DFT results

Formula, Symmetry, System, Method, Remark, Result, expt.
C9H5N, P-1, under an applied pressure of 1 GPa, r²SCAN+D3(BJ), -, lattice constant a 3.630 Å; lattice constant b 8.559 Å; lattice constant c 10.09 Å; density 1.407 g/cm³; mean distance to the nearest neighbour 1.147 Å; shortest distance from C to its first shell of neighbours 1.080 Å, -
BaO6PW, P312, -, MACE-MPA-0 (machine-learned potential), -, shear modulus (Hill average) 42.55 GPa; Young's modulus (Hill average) 112.2 GPa; elastic constant C11 228.8 GPa; elastic constant C12 123.4 GPa; elastic constant C13 49.83 GPa; elastic constant C33 115.2 GPa, -
V2SSe3, Pmm2, on the lattice of Mo2SSe3, HSE06+D3(BJ), -, largest spin moment on one atom 1.321 μB, -
ZrPt2S2Se4, Cm, -, r²SCAN+rVV10, doubtful: it includes the strain energy of another functional's geometry, formation energy -0.84 eV per atom, -
Bi2SSe2, C2/m, -, hybrid DFT (HSE06), -, calculated smallest direct gap 1.133 eV, -
Mn3Co3Ni2, Immm, +2% biaxial strain in the (100) plane, DFT (PBEsol), -, longest distance from Mn to its first shell of neighbours 2.840 Å; strain normal to the (100) plane -2.781 %, -
AgPSe2, R-3m, -, MACE-MPA-0 (machine-learned potential), -, shear modulus (Hill average) 20.12 GPa; Young's modulus (Hill average) 54.27 GPa; elastic constant C11 97.73 GPa; elastic constant C12 41.54 GPa; elastic constant C13 46.21 GPa; elastic constant C33 77.14 GPa, -
C14 TaCo2, P63/mmc, -, EAM (force field), -, volume 13.0 Å³ per atom, TaCo2 (Fd-3m): volume = 12.59 Å³/atom (diffraction)
Ga2BN3, Imm2, at 2.5 GPa, DFT (PBEsol), without LO-TO splitting, highest zone-center phonon 927 cm⁻¹, -
BaLa2O4, Cmcm, -, SevenNet-l3i5 (machine-learned potential), -, volume 18.7 Å³ per atom, -
Mn2Pt10AsP, I4/mmm, spins ferromagnetic, rMS-RPBEl, -, density of states within about 0.4 eV of the Fermi level 0.471 states/eV per atom; spin polarisation near the Fermi level 30.61 %; largest spin moment on one atom 4.112 μB, -
BiIn2Pd6Sb, P-6m2, in the Ni6In2BiSb lattice, DFT (r2SCAN), -, density of states within about 0.2 eV of the Fermi level 0.352 states/eV per atom, -
BaHfSe3, I4/mcm, -, hybrid DFT (HSE06), -, calculated band gap 1.63 eV, -
MoPt4, R-3m, -, hybrid DFT (HSE06), -, formation energy -0.16 eV per atom, -
C2NSc6, C2/m, -, rSCAN, -, calculated band gap 0.00 eV, -
FeGeMn, Pmmn, under an applied pressure of 8 GPa, rev-vdW-DF2+SOC, -, "density of states within about 0.2 eV of the Fermi level 0.628 states/eV per atom; largest spin moment on one atom 2.699 μB; largest orbital moment on one atom, in size 0.059 μB", -
Ba3Ca2Nb4O15, P3m1, in the Ba3Sr2Nb4O15 lattice, TASK, -, calculated band gap 3.67 eV, -
NbSn2Te6, C2/m, -, r²SCAN+D3(BJ), -, mean distance from the Te site to its 3 nearest neighbours 2.916 Å, -
Cu3W, Fm-3m, -3.6% (001) biaxial strain, hybrid DFT (HSE06), "doubtful: the average over energy may be far from the value at the Fermi level itself, and can even change the other way", density of states within about 0.2 eV of the Fermi level 0.404 states/eV per atom, -
MgO6SbV, Cm, -, hybrid DFT (HSE06), -, density 4.620 g/cm³; mean distance to the nearest neighbour 1.829 Å; lattice constant a 9.534 Å; lattice constant b 3.727 Å; lattice constant c 6.517 Å; β of the conventional cell 114.6 °, -
platinum(II) sulfide, F-43m, -, rSCAN, doubtful: it includes the strain energy of another functional's geometry, energy relative to the P42/mmc structure 541.4 meV/atom, -
Co3Mo4Rh8Ru, Cm, -, hybrid DFT (HSE06), -, formation energy -0.24 eV per atom, -
BGaN2, P-4m2, +2% [110] uniaxial strain, DFT-LDA, doubtful: the result may have an error that comes from the set-up or the analysis, electron effective mass 0.46 electron masses, -
MnS6Y2Zr, R3, parallel spins, LDA+U, -, magnetic moment 0.50 μB per atom, -